Q: What does r²SCAN give for AuScW2N4 (P63/mmc)?
A: The volume is 11.3 Å^3/atom.

Task: estimate the r²SCAN result for orthorhombic Sr2Pd2Pt (Immm).
Answer: modulus of elasticity in shear 28 GPa and modulus of elasticity in tension 76 GPa

Q: What does PBEsol give for tetragonal CeB4 (P4/mbm)?
A: The D_calc is 5.93 g/cm³, the signed distance to the hull of all other phases (positive above) is -125 meV/atom and the DOS at E_F is 0.62 per eV per atom.
Experimentally, it has a density of 5.74 g/cm³ (theoretical density).

Q: What does r²SCAN give for monoclinic LiCuSb2S4 (Pm)?
A: The net magnetization is 0.00 μ_B/atom.

Task: estimate the r2SCANh result for Cu6MnHfSb6F42 (R-3) (remark: the magnetic order is undecided).
Answer: net magnetization 0.09 μ_B/atom

Q: What does r²SCAN give for interstitial Ag in Ba25PbF54 (Imm2)?
A: The interstitial silver binding energy is 1.22 eV, the effective volume of one added silver atom is -13.5 Å³ and the Δμ_tot of the cell upon incorporation of a single Ag atom is 1 μ_B.

Task: estimate the r²SCAN result for orthorhombic SrCa2Ti2O7 (Cmc2_1).
Answer: net magnetization 0.00 μ_B/atom

Q: What does r²SCAN give for Ba2SmGaS5 (Ima2)?
A: The formation energy is -2.01 eV/atom.

Q: What does r²SCAN give for monoclinic TiWO4 (P2_1/c)?
A: The net magnetization is 0.00 μ_B/atom.

Q: What does r²SCAN give for ScZr2S (P42/n)?
A: The incompressibility is 108 GPa.

Q: What does r2SCAN+U give for orthorhombic CuAlBO4 (Pnma)?
A: The formation energy is -2.37 eV/atom.

Task: estimate the r2SCAN+rVV10 result for tetragonal SrTiO3.
Answer: D_calc 5.15 g/cm³, signed distance to the hull of all other phases (positive above) -53 meV/atom and crystal binding energy relative to isolated atoms 6.61 eV/atom
When SrTiO3 (Pm-3m) is measured, the density is 5.13 g/cm³ (synthetic).

Q: What does r2SCAN+rVV10 give for rhombohedral InSn2Sb (R3m)?
A: The weighted surface energy γ̄ (Wulff shape) is 0.69 J/m2, the equilibrium morphology flatness is 1, the crystal elongation from the Wulff construction is 1.05, the ECS sphericity is 0.97 and the formation energy at a particle size of 5 nm is 0.109 eV/atom.

Q: What does r²SCAN give for β-NaAlO2?
A: The incompressibility is 88 GPa.

Q: What does r2SCAN+rVV10 give for SnTe8 (P3121)?
A: The net magnetization is 0.00 μ_B/atom.

Q: What does r²SCAN give for monoclinic NiSc6S5 (C2/m)?
A: The formation energy is -1.83 eV/atom.

Task: estimate the r²SCAN result for monoclinic CuCd3InS5 (C2).
Answer: volume 23.7 Å^3/atom

Task: estimate the the study of adsorption in HSE06+D4 (starting from r2SCAN's structures) result for the (103) surface plane of tetragonal CsCu2S2 (I4/mmm).
Answer: ΔE_H* (HSE06+D4) -0.52 eV, adsorption energy E_ads of CH3 calculated using HSE06 with the D4 dispersion correction 0.29 eV and difference in adsorption energies (H minus CH3) at the HSE06-D4 level -0.81 eV

Task: estimate the r²SCAN result for the (0001) surface plane of rhombohedral Ir2Nb9N8 (R3m) (slab: large).
Answer: adsorption energy E_ads of F at the r2SCAN level 0.13 eV

Task: estimate the r2SCAN+U result for alpha-Al2O3 (R-3c).
Answer: volume 8.5 Å^3/atom
Experiment gives it a volume of 8.47 Å³/atom (diffraction).

Q: What does r²SCAN give for the (130) surface of Cs2CrO4 (Cmc21) (no spin)?
A: The E_surf is 0.25 J/m2.

Task: estimate the HSE06 result for orthorhombic MgAl2O4 (Imma).
Answer: net magnetization 0.00 μ_B/atom

Q: What does r²SCAN give for tetragonal ordered Mg0.8Zn0.2O (I4/m)?
A: The incompressibility is 172 GPa.

Task: estimate the r2SCAN+rVV10 result for tetragonal KZr4Cu2Si4P2Se2F (P-4m2).
Answer: formation energy -1.20 eV/atom

Q: What does r2SCAN+rVV10 give for tetragonal Cs4Sn4Ge5 (I4mm)?
A: The net magnetization is 0.00 μ_B/atom.

Task: estimate the r²SCAN result for the (112) surface of Ti3V2Re4Pd (P4/mmm).
Answer: E_surf 3.19 J/m2

Q: What does r2SCAN+rVV10 give for chalcopyrite-type LiPN2?
A: The D_calc is 2.97 g/cm³, the signed distance to the hull of all other phases (positive above) is -216 meV/atom and the crystal binding energy relative to isolated atoms is 4.70 eV/atom.

Q: What does revTPSS give for a H interstitial (H_i) in hexagonal TiB2?
A: The Δμ_tot of the cell upon incorporation of a single H atom is 0.00 μ_B.

Task: estimate the r²SCAN result for the (100) surface plane of orthorhombic Ba2Sr2Ti2Nb4O13 (Fmm2).
Answer: work function 0.87 eV

Task: estimate the r2SCAN+U result for triclinic Fe13Ti7O30 (P1).
Answer: formation energy -2.30 eV/atom

Q: What does the study of doping limits (r2SCAN, against HSE06's band edges) give for monoclinic Ba3Sr6Mg6Cu6As4P8 (C2/m)?
A: The p-type pinning energy relative to the VBM is -0.80 eV and the n-type doping limit below the conduction band minimum is 0.46 eV.

Task: estimate the G0W0 with spin-orbit coupling result for orthorhombic Y2ZnSe4 (Cmcm).
Answer: calculated band gap E_g 2.68 eV